Formula, Symmetry, Case, Method, Volume [Å³/atom], observed
RaS2, C2/c, (001) plane strained biaxially by -1.6%, HISS, 31, -
B2AsSb, R3m, -3% uniaxial strain along [1-100], SOGGA, 15, -
Ga2B5N6P, R3m, -, r²SCAN, 8, -
TaSbO5, P4/n, -, optB88-vdW, 13, -
AlB, R3m, -, GGA-PBEsol, 11, -
Zn5S2SeTe2, Cm, (001) plane strained biaxially by -1%, GGA-PBEsol, 23, -
Ga3Al4P6As, R3m, -, PET-MAD-S 1.6 (machine-learned potential), 21, -
In3GaAl2Sb6, Pmm2, -, r²SCAN, 32, -
PdCu2, C2/m, pressurized to 8 GPa, r2SCAN+D3(BJ), 12, -
TaAu4, C2/m, -, r²SCAN, 17, -
Mg3RuGa3Ge2, P-62m, -, GGA-PBEsol, 17, -
LuSb2O4Cl, P4/mmm, (100) plane strained biaxially by +0.8%, GGA-PBEsol, 15, -
Ru6Zn2Si3Ge, I4mm, -, MACE-MPA-0 (machine-learned potential), 13, -
ZnAgAsO4, Cmcm, -, r²SCAN, 12, -
CdCN2, I-42d, (100) plane strained biaxially by -0.75%, GGA-PBEsol, 17, unstrained CdCN2 (R-3m): volume 13.10 Å³/atom (diffraction)
ZnGaAlS4, I-4, -, PET-OMAD-S (machine-learned potential), 20, -
InAl3P2As2, R3m, at 4 GPa, PET-OMat-S+D3(BJ) (machine-learned potential), 22, -
Ca3FeCu2O6, C2/m, -, PET-OMat-S (machine-learned potential), 12, -
PbCdSeTe, R3m, -, PET-OMAD-S (machine-learned potential), 28, -
YAuAl2, Cmcm, -, SevenNet-l3i5 (machine-learned potential), 20, -
Ag2ZnPbSe4, I-42m, pressurized to 3 GPa, GGA-PBEsol, 25, -
Sr2CaI6, P-62m, -, r²SCAN, 37, -
NaLiBe2Sb2, P-3m1, +3.6% axial strain in the [11-20] direction, GGA-PBEsol, 20, -
CdZnSi2Sb2P2, C2, -, GGA-PBEsol, 24, -